With r²SCAN, we obtain for CuBaAs in Cmcm, No. 63 a density of states within about 0.4 eV of the Fermi energy of 0.124 states/eV per atom.
Calculations on the (100) surface of MgAg2SiTe4 in I-42m (15.7 Å film) with PET-OMAD-S (machine-learned potential) yield a γ_surf of 0.4 J m⁻².
Calculations on PdMnNb2 in P4/mmm, No. 123 with GGA-PBEsol yield a density of states within about 0.2 eV of the Fermi energy of 0.750 states/eV per atom and a ⟨vF⟩ of 3.269 10⁵ m/s.
Calculations on the (1 1 0) surface of Heusler SnPd2Hf in Fm-3m, No. 225 (9.2 Å film) with HISS yield a vacuum work function of 4.3 eV.
With r2SCAN0, we obtain for Zn2MgS3 in Cmc2_1, No. 36 a calculated widest band gap in the vicinity of the Fermi level of 4.915 eV and a calculated HOMO-LUMO gap of 4.915 eV.
With LDA, we obtain for the (0 0 1) surface of PdTeI in P4_2/mmc, No. 131 (11.2 Å film) (remark: doubtful) a vacuum work function of 5.6 eV.
Calculations on Ba6SnGeO2 in Fm-3m with r²SCAN yield a compression modulus of 41 GPa.
Calculations on Cr replacing Fe (next to 8 Fe) in Fe9Mn7 in Pm-3m, No. 221 (1 in 18) with GGA-PBEsol yield a length of lattice vector a of 5.553 Å, an average distance from the dopant site to its 8 nearest neighbors of 2.403 Å and a relative change in mean atomic volume of 0.160 %.
Calculations on S replacing Te (site 2 of 7) in Hg3Cd3MgTe7 in Cm, No. 8 (1 in 21) with HSE yield a calculated widest band gap in the vicinity of the Fermi level of 0.642 eV and a calculated HOMO-LUMO gap of 0.642 eV.
With HSE, we obtain for Ge replacing Ga (next to 6 Ga and 6 Ta) in Ga2MoTa3C2 in P3m1, No. 156 (1 in 8) a density of states within about 0.4 eV of the Fermi energy of 0.332 states/eV per atom.
Calculations on Sn replacing Al in purple plague (AuAl2) in Fm-3m, No. 225 (1 in 16) with GGA-PBEsol yield a ΔE_sub of 0.7 eV.
Calculations on a sheet of CdCl2 in R-3m (2 layers) with HSE06@PBE yield a calculated bandgap of 5.1 eV. When bulk CdCl2 (R-3m) is measured, the band gap is 6.4 eV (single crystal, near-normal-incidence reflectance).
Calculations on a (010)-oriented slab of Pd3La3Ge (about 9 Å thick (on the ordered crystal's own axes), with Lu for the outermost La) with HSE yield a calculated bandgap of 0.0 eV.
Calculations on a (110) film of PdAl (about 10 Å thick) with HSE yield a calculated bandgap of 0.0 eV.
Calculations on the (11-20) surface of La2GaTe in R-3m (6.5 Å film) with GGA-PBEsol yield a γ_surf of 0.9 J m⁻².
Calculations on NiCo3Se8 in C2/m, No. 12 with TM yield a density of states within about 0.4 eV of the Fermi energy of 0.543 states/eV per atom.